DFT results

When ScGaBN3 (P-3m1) is calculated with r²SCAN, the volume is 10.8 Å³ per atom. We ran PW91 on Cu2NiO4 (Imma) ((001)-plane biaxial strain: -0.5%) and found that its volume is 10.1 Å³ per atom. As measured, unstrained SiO2 (P3221) has a volume of 13.03 Å³/atom (diffraction). We ran rigid-ion Morse (force field) on low quartz (SiO2) ((10-10)-plane biaxial strain: +2.4%) and found that its volume is 13.2 Å³ per atom. When PbTiN2 (R-3m) (pressure: 4 GPa) is calculated with DFT-LDA, the volume is 12.1 Å³ per atom. When ZnSnPbCl6 (P312) is calculated with GGA-PBEsol, the volume is 26.0 Å³ per atom. When Pb2HfTiO6 (P4mm) is calculated with PBEsol+U, the volume is 13.3 Å³ per atom. When TaNbTiN3 (P-6m2) (under uniaxial strain of -1% in the [11-20] direction) is calculated with revTPSS, the volume is 10.3 Å³ per atom. We ran GFN1-xTB (tight binding) on HfTi5N6 (P-1) and found that its volume is 9.3 Å³ per atom. When Pt2InSb (P21/m) is calculated with GGA-PBE, the volume is 19.9 Å³ per atom. When unstrained BAs (F-43m) is measured, the volume is 13.63 Å³/atom (diffraction). When BAs (P6_3/mmc) (under uniaxial strain of +3% in the [11-20] direction) is calculated with vdW-DF, the volume is 21.2 Å³ per atom. When TaSiC2 (P6_3mc) is calculated with PET-MAD-S 1.6 (machine-learned potential), the volume is 12.2 Å³ per atom. When CoPtPdNi (Pmmm) is calculated with EAM (force field), the volume is 12.9 Å³ per atom. When SbBP2 (P3m1) is calculated with DFT-LDA, the volume is 16.9 Å³ per atom. Experiment gives SrSnO3 (Pnma) at ambient pressure a volume of 13.07 Å³/atom (diffraction). We ran GGA-PBEsol on cubic SrSnO3 (Pm-3m) (at 16 GPa) and found that its volume is 12.3 Å³ per atom. We ran GGA-PBE on CsP4F13 (I-4) and found that its volume is 18.9 Å³ per atom. We ran BLYP on Nb2CN (Pmm2) (+2% biaxial strain in the (100) plane) and found that its volume is 12.1 Å³ per atom. When Nb5MoN6 (P-6m2) (-3% biaxial strain in the (0001) plane) is calculated with CHGNet 0.3.0 (machine-learned potential), the volume is 10.5 Å³ per atom. We ran GGA-PBEsol on Ag4Pd (Ccce) and found that its volume is 18.1 Å³ per atom. When Sc3AlN4 (P-6m2) is calculated with GGA-PBE, the volume is 12.8 Å³ per atom. In experiments on Ba2FeMoO6 (Fm-3m), the volume is 13.13 Å³/atom (diffraction). When Ba2FeMoO6 (P4/mmm) (P4/mmm-ordered, unlike-pair fraction 33%) is calculated with SevenNet-0 (machine-learned potential), the volume is 13.9 Å³ per atom. We ran MACE-MPA-0 (machine-learned potential) on GaAl3O6 (R-3) (R-3 order with 12% unlike pairs) and found that its volume is 9.0 Å³ per atom. When HAsTe3 (R-3) is calculated with vdW-DF, the volume is 26.7 Å³ per atom. When Lu8O8STe3 (P4/mmm) is calculated with GGA-PBEsol, the volume is 16.8 Å³ per atom. We ran GGA-PBEsol on LiCd2Al2 (P4/nmm) and found that its volume is 20.9 Å³ per atom. When ZrTi3Si3Ge (Pm) is calculated with PET-OMAD-S (machine-learned potential), the volume is 15.5 Å³ per atom. When PbSiGe2 (P3m1) ((0001)-plane biaxial strain: +1.6%) is calculated with GGA-PBEsol, the volume is 27.0 Å³ per atom. When Ge3Si13 (Cm) ((001)-plane biaxial strain: +0.8%) is calculated with GFN1-xTB (tight binding), the volume is 22.6 Å³ per atom. When SnWO5 (Cm) (pressure: 10 GPa) is calculated with PET-OMat-S (machine-learned potential) (remark: doubtful: the cell isn't fully relaxed), the volume is 12.4 Å³ per atom. We ran r²SCAN on In2GaAl3N3As3 (Cm) and found that its volume is 18.0 Å³ per atom. When BaSrTi2O6 (Amm2) is calculated with GGA-PBEsol, the volume is 12.2 Å³ per atom. When TiNbVN3 (P3m1) is calculated with GGA-PBE, the volume is 9.8 Å³ per atom. When unstrained Si3N4 (P31c) is measured, the volume is 10.49 Å³/atom (diffraction). We ran PET-OMAD-S (machine-learned potential) on α-Si3N4 (under uniaxial strain of -0.5% in the [11-20] direction) and found that its volume is 10.5 Å³ per atom.